Calculated properties

According to TASK, In3AgAs2S2 in P-4m2 has a calculated difference between the minimum direct gap and the fundamental gap with the TASK functional of 0.00 eV.
According to r2SCAN+rVV10, the (11-1) surface of baddeleyite-type NbON in P21/c has a VBM depth below vacuum of 6.56 eV.
According to r2SCAN+D4, the Bi2SbTe3 (0001) surface in P-3m1 has a vacuum work function of 4.46 eV.
According to r2SCAN, intrinsic part, bands filled at 300 K, 1T-PtTe2 has a r2SCAN spin Hall conductivity with spin polarization parallel to the spin current of 43 ħ/e S/cm and a spin Hall conductivity (r2SCAN) of 0 ħ/e S/cm.
According to linear response in PBEsol, MoScSi in Pnma has an electron-phonon coupling constant of 0.26.
According to r2SCAN meta-GGA, the TiLuB4 (11-24) surface in P6/mmm has a vacuum work function of 3.74 eV.
At the HSE06 hybrid DFT level, ZnTiN2 in Pna21 shows a calculated direct gap Eg^dir of 4.05 eV, a ρ_calc of 4.89 g/cm^3 and an energy relative to competing phases of -30 meV/atom.
According to r2SCAN+U, NaVHP2O8 in Pc has a ρ_calc of 3.13 g/cm^3 and an energy relative to competing phases of 62 meV/atom.
At the HSE06 hybrid DFT level, SnZnAg2S4 in I-42m shows a HSE06 lattice thermal conductivity in the a direction at room temperature from the phonon BTE of 2.30 W/(m·K), a BTE-calculated LTC along the b axis at room temperature using HSE06 of 2.30 W/(m·K), a lattice thermal conductivity along the c axis at room temperature (BTE, HSE06) of 1.73 W/(m·K), a phonon mean free path at which the normalized cumulative κL reaches 0.5 (BTE with HSE06, T = 300 K) of 26.2 nm, a κL,avg (300 K, isotopically pure, BTE, HSE06) of 2.13 W/(m·K) and a four-phonon scattering rate normalized to the total rate for heat-carrying phonons at room temperature (BTE at the HSE06 level) of 28.5 %.
According to r2SCANh, LaSiBO5 in P31 has a mean atomic volume of 11.5 Å3/atom. In the lab, it shows a volume of 11.33 Å³/atom (diffraction).
According to r2SCAN+U, Cr2PbTeO8 in Cmmm has a mean atomic volume of 11.3 Å3/atom.
According to HSE06 hybrid DFT, Al2GaInO6 in C2/c has a calculated E_gap of 3.54 eV.
At the r2SCAN meta-GGA level, Fe5Ge in P-3m1 shows a mean atomic volume of 11.9 Å3/atom.
At the GGA-PBEsol level, Ti2SbP in P63/mmc shows a ρ_calc of 5.91 g/cm^3, an energy relative to competing phases of -30 meV/atom and a DOS at EF of 0.33 per eV per atom.
According to r2SCAN, from the elastic constants, Gd4O4Se3 in Amm2 has a polycrystalline longitudinal sound velocity of 4.30 km s⁻¹, a shear-wave speed in the polycrystal of 2.16 km s⁻¹ and a Debye temperature θD calculated from elastic constants of 266 K.
At the r2SCAN meta-GGA level, Sc2O3 in R-3c shows a net spin moment of 0.00 μB/atom.
At the r2SCAN, without spin-orbit coupling, averaged at 300 K, over all directions level, GaLa2N3 in C2/c shows an average hole effective mass of 1.16 m_0.
According to r2SCAN+rVV10, the BaSe3 (100) surface in P-421m has a surface energy σ of 0.53 J/m2.
At the r2SCAN+rVV10 level, chalcopyrite ZnSiAs2 in I-42d shows an aa component of the lattice thermal conductivity tensor at room temperature (BTE with r2SCAN force constants) of 23.52 W/(m·K), a lattice contribution to the thermal conductivity along b at room temperature (Boltzmann transport, r2SCAN meta-GGA) of 23.52 W/(m·K), a r2SCAN BTE lattice thermal conductivity along c at room temperature of 21.30 W/(m·K), a phonon mean free path at 50% cumulative lattice thermal conductivity at room temperature (BTE, r2SCAN) of 267.3 nm, a Tr(κL)/3 of the isotopically pure material at room temperature (BTE, r2SCAN functional) of 23.72 W/(m·K) and a Γ_4ph/Γ_total of heat-carrying phonons at room temperature (r2SCAN, BTE) of 10.2 %. When it is measured, the thermal conductivity is 14 W/(m K) (298 K) and the thermal conductivity is 0.14 W/(cm K) (300 K).
At the HSE06 hybrid DFT level, V4CaO6 in C2/c (temperature: 300) shows a four-phonon scattering rate normalized to the total rate for heat-carrying phonons at room temperature (BTE at the HSE06 level) of 5.5 % and a phonon mean free path at which the normalized cumulative κL reaches 0.5 (BTE with HSE06, T = 300 K) of 19.3 nm.
At the r2SCAN meta-GGA level, Ni3O8 in R-3 shows a shear elastic modulus of 82 GPa and an elastic modulus of 207 GPa.
According to HSE06 hybrid DFT, Pd2CsO3 in R-3m has a calculated E_gap of 1.92 eV.
According to r2SCAN meta-GGA, the rhombohedral Fe17Y2 (10-11) surface has a surface energy σ of 1.90 J/m2.
According to strained cells' levels (r2SCAN, without spin-orbit coupling), ZnSeO3·H2O in P21/c has a hole deformation potential of 1.0 eV.
According to HSE06 hybrid DFT, Cd3MgS4 in P-43m has a HSE06 lattice thermal conductivity in the a direction at room temperature from the phonon BTE of 10.13 W/(m·K), a BTE-calculated LTC along the b axis at room temperature using HSE06 of 10.13 W/(m·K), a lattice thermal conductivity along the c axis at room temperature (BTE, HSE06) of 10.13 W/(m·K), a phonon mean free path at which the normalized cumulative κL reaches 0.5 (BTE with HSE06, T = 300 K) of 170.3 nm, a κL,avg (300 K, isotopically pure, BTE, HSE06) of 10.46 W/(m·K) and a four-phonon scattering rate normalized to the total rate for heat-carrying phonons at room temperature (BTE at the HSE06 level) of 20.2 %.
At the HSE06 hybrid DFT level, Mg2SrO3 in Immm shows a phonon thermal conductivity in the direction of highest conductivity at room temperature from HSE06 Boltzmann transport calculations of 12.64 W/(m·K).
According to r2SCAN meta-GGA, Cu2Ir4B3 in Amm2 has a shear elastic modulus of 107 GPa and an elastic modulus of 283 GPa.
According to r2SCAN meta-GGA, Cu17Y2 in R-3m has a B0 of 133 GPa.
At the r2SCAN meta-GGA level, TiTa6Nb2 in P-3m1 shows a shear elastic modulus of 50 GPa and an elastic modulus of 137 GPa.
At the r2SCAN meta-GGA level, SnBa5I5 in C2/m shows a mean atomic volume of 48.5 Å3/atom.
According to r2SCAN meta-GGA, Be4TeO7 in F-43m has a shear elastic modulus of 122 GPa and an elastic modulus of 305 GPa.
According to r2SCAN meta-GGA, ThOTe in P4/nmm has a B0 of 35 GPa.